Mg8Pd2Ag4SnSi (C2/m), at 6 GPa by PET-MAD-S 1.6 (machine-learned potential) -> volume 17 Å³ per atom
Zr3TaSe8 (R-3m) by GFN1-xTB (tight binding) (remark: doubtful: it relaxed to a cell whose proportions differ from the given one's by over 8%) -> volume 23 Å³ per atom
SZn (I4/m, no. 87) by GGA-PBEsol -> volume 23 Å³ per atom [experiment: SZn (P63mc): volume = 19.81 Å³/atom (diffraction)]
CaAu4In2 (I4/mmm) by PET-OMat-S (machine-learned potential) -> volume 21 Å³ per atom
BiNi2GaO6 (R3), -3.6% biaxial strain in the (11-20) plane by GGA-PBEsol -> volume 10 Å³ per atom
AlMn (Imma, no. 74), without spin polarization by GGA-PBEsol -> volume 12 Å³ per atom
Pd2AgCu2In (P-6m2) by r2SCAN meta-GGA -> volume 15 Å³ per atom
PtRu (R-3m, no. 166) by r2SCAN meta-GGA -> volume 14 Å³ per atom